First-principles data

PBEsol run on Mg2Rh3In [Cmmm] finished: N(E) within ~0.2 eV of E_F = 0.405 states/eV per atom
PBEsol+D3(BJ) run on Al1 Ca1 Sr2 [No. 99] finished: N(E) within ~0.2 eV of E_F = 1.049 states/eV per atom, average electron speed at the Fermi level = 2.958 10⁵ m/s
PBEsol run on In1 Se2 V1 [No. 187], +2.25% shear strain between [0001] and [1-100] finished: N(E) within ~0.2 eV of E_F = 0.510 states/eV per atom, average electron speed at the Fermi level = 3.568 10⁵ m/s, strain energy = 0.398 meV per atom, τ_shear = 0.264 GPa
PBEsol run on MnGe (manganese monogermanide) [No. 198], at 15 GPa finished: N(E) within ~0.2 eV of E_F = 0.731 states/eV per atom, spin polarization near the Fermi level = -35.86 %, largest on-site spin moment = 1.027 μ_B [measured: MnGe (B20, P213) at ambient pressure: ordered moment 1.81 μB (for Mn, neutron powder diffraction)]
r2SCAN run on ordered Si0.5Ge0.375Sn0.125 [No. 8] finished: N(E) within ~0.2 eV of E_F = 0.015 states/eV per atom
PBEsol run on Ba1 Ge1 Mn1 [No. 129], at 3 GPa finished: N(E) within ~0.2 eV of E_F = 0.863 states/eV per atom, spin polarization near the Fermi level = -28.16 %, largest on-site spin moment = 2.321 μ_B [measured: Ba1 Ge1 Mn1 (P4/nmm) at ambient pressure: ordered moment 3.7 μB (for Mn, by neutron diffraction)]
rVV10 run on corundum-type vanadium sesquioxide [No. 167], +2.4% uniaxial strain along [0001] finished: N(E) within ~0.2 eV of E_F = 0.617 states/eV per atom, spin polarization near the Fermi level = 53.33 %, largest on-site spin moment = 1.141 μ_B [measured: unstrained V2O3 (R-3c): ordered moment 1.2 μB (for V)]
r2SCAN run on Ir1 Sn2 [No. 140], on the lattice of CoSn2 finished: N(E) within ~0.2 eV of E_F = 0.275 states/eV per atom, unscreened plasma energy averaged over polarisation directions = 5.729 eV, basal-plane Drude plasma energy ħω_p = 6.239 eV, unscreened plasma frequency along c = 4.537 eV, orientation-averaged ρλ product = 14.70 10⁻¹⁶ Ω m², basal-plane ρλ = 13.03 10⁻¹⁶ Ω m²